Computed values

At the r²SCAN+U level, triclinic lithium manganese borate (LiMnBO<sub>3</sub>) (space group P-1) shows a V/N of 10.2 Å^3/atom. Experimentally, LiMnBO3 (P-6) has a volume of 10.11 Å³/atom (diffraction).
At the r²SCANh level, rhombohedral VTcF<sub>6</sub> (space group R-3) shows a maximum local magnetic moment of 2.14 μB and a magnetization of 0.00 T.
At the HSE06 level, ZrSeS (space group P21/m) shows a calculated band-gap energy of 1.29 eV. As measured, ZrSeS (P-3m1) has a band gap of 1.46 eV (single crystal, n-type, approximate).
At the HSE06 level, tetragonal Li<sub>3</sub>FeSe<sub>2</sub>I<sub>2</sub> (space group P-4m2) shows a formation energy per atom of -1.07 eV per atom.
At the PBE+U linear response, Monte Carlo level, tetragonal CdNi<sub>2</sub>O<sub>4</sub> (space group I4<sub>1</sub>/a) (transition: Curie) shows a Curie temperature from linear-response exchange parameters of 81 K.
At the HSE06 level, orthorhombic Cs<sub>3</sub>Mg<sub>2</sub>HgBi<sub>3</sub> (space group Pmmn) shows a calculated band-gap energy of 0.29 eV.
At the HSE06+D3 level, monoclinic CdAu<sub>2</sub>HfO<sub>4</sub> (space group P2/m) shows a calculated band-gap energy of 2.41 eV.
At the PBEsol+DMFT at 600 K level, 2H-barium cobaltite (double counting: following, kelvin: 600) shows a share of the density of states projected onto magnetic ions at the poorer edge of that gap of 0.0 %.
According to DD-RSH-CAM with spin-orbit coupling, tetragonal Cd<sub>2</sub>AlPN<sub>4</sub> (space group I-4) has a calculated band-gap energy of 3.25 eV.
At the HSE06 level, monoclinic V<sub>2</sub>MoO<sub>8</sub> (space group Cm) shows a calculated band-gap energy of 2.35 eV.
At the PBE level, ilmenite-type manganese metastannate shows a theoretical density of 5.94 g/cm^3, an E<sub>compound</sub> − E<sub>competing</sub> phases of 87 meV atom⁻¹ and a cohesive energy of 4.77 eV per atom.
At the r²SCAN+D3 level, Ti2RhH2 (space group I4/mmm) shows a calculated band-gap energy of 0.00 eV.
At the r²SCAN+rVV10 level, cubic copper(I) iodide (CuI) (space group Pa-3) shows a theoretical density of 6.43 g/cm^3 and a cohesive energy of 2.89 eV per atom. When CuI (F-43m) is measured, the cohesive energy is 2.66 eV per atom (heats of formation). When CuI (marshite, F-43m) is measured, the density is 5.71 g/cm³ (X-ray density from cell).
At the a learned potential, on a structure that the potential relaxed and DFT didn't level, tetragonal Mn<sub>2</sub>OCl<sub>2</sub> (space group I4/mmm) shows a MLIP-relaxed volume (no DFT relaxation) of 18.62 Å^3/atom, an E<sub>f</sub> (MLIP energy and geometry, not DFT-relaxed) of -1.698 eV per atom and a MLP-predicted formation energy with respect to competing phases for a structure relaxed by the MLP only, without DFT of 141 meV atom⁻¹.
According to HSE06, rhombohedral K<sub>3</sub>Ag<sub>3</sub>Sb<sub>2</sub> (space group R-3m) has a V/N of 32.1 Å^3/atom.
At the r2SCAN level, orthorhombic aluminum oxychloride (AlOCl) (space group Pmmn) shows a calculated band-gap energy of 6.62 eV.
According to PBE, Cs2RbBiF6 (space group Fm-3m) has a theoretical density of 4.50 g/cm^3, an E<sub>compound</sub> − E<sub>competing</sub> phases of -24 meV atom⁻¹ and a cohesive energy of 3.81 eV per atom.
According to r²SCAN+rVV10, trigonal IrTcCl<sub>6</sub> (space group P-31m) has a theoretical density of 4.43 g/cm^3, an E<sub>compound</sub> − E<sub>competing</sub> phases of 101 meV atom⁻¹ and a cohesive energy of 3.57 eV per atom.
According to r2SCAN, tetragonal KPt<sub>4</sub>Ga<sub>2</sub> (space group I4/mcm) has a formation energy per atom of -0.39 eV per atom.
At the r2SCAN level, tetragonal NbOsIr<sub>2</sub> (space group P4/mmm) shows a V/N of 14.8 Å^3/atom.
At the r2SCAN level, Ca5Ru9Si4 (space group R-3m) shows a maximum local magnetic moment of 0.91 μB, a magnetization of 0.10 T, an absolute spin polarisation at the Fermi level of 2 % and an energy of the lowest non-ferromagnetic order relative to the ferromagnetic state of -7 meV per magnetic atom.
According to PBE, witherite (BaCO3) (space group Pnma) has a theoretical density of 4.16 g/cm^3 and a cohesive energy of 6.11 eV per atom. Measurements on it find a density of 4.308 g/cm³ (witherite, 299 K, X-ray cell volume).
According to PBE, Mn2Co4InSb (space group P4/mmm) has a formation energy per atom of -0.02 eV per atom.
According to r2SCAN, trigonal Au<sub>2</sub>InAl<sub>2</sub> (space group P-3m1) has a formation energy per atom of -0.30 eV per atom.
According to r²SCAN+rVV10, triclinic MgSiF<sub>6</sub>·2H<sub>2</sub>O (space group P-1) has a theoretical density of 2.67 g/cm^3, an E<sub>compound</sub> − E<sub>competing</sub> phases of 1 meV atom⁻¹ and a cohesive energy of 4.48 eV per atom.
According to r2SCAN, Cu2FeSiS4 (space group Pmn21) has a net spin moment of 0.00 μ_B/atom.
At the HSE06 level, monoclinic ordered MgCuAs<sub>0.5</sub>P<sub>0.5</sub> (space group P2<sub>1</sub>/m) shows a calculated band-gap energy of 0.31 eV.
According to r2SCAN, tetragonal LiVN (space group P4/nmm) has a theoretical density of 4.11 g/cm^3, an E<sub>compound</sub> − E<sub>competing</sub> phases of 307 meV atom⁻¹, a cohesive energy of 4.36 eV per atom and a N(E<sub>F</sub>) of 0.32 per eV per atom.
At the GW (G0W0@r²SCAN) level, anhydrite (calcium sulfate) (space group Cmcm) shows a calculated band-gap energy of 9.68 eV.
At the r2SCAN level, hexagonal YRu<sub>3</sub>P<sub>2</sub> (space group P6/mmm) shows a V/N of 15.5 Å^3/atom.
At the PBE level, hexagonal Hf<sub>2</sub>OS (space group P6<sub>3</sub>/mmc) shows a net spin moment of 0.00 μ_B/atom.
At the HSEsol level, orthorhombic AgGaSiS<sub>4</sub> (space group I222) shows a calculated E<sub>g</sub>^dir of 3.48 eV, a theoretical density of 3.48 g/cm^3 and an E<sub>compound</sub> − E<sub>competing</sub> phases of 69 meV atom⁻¹.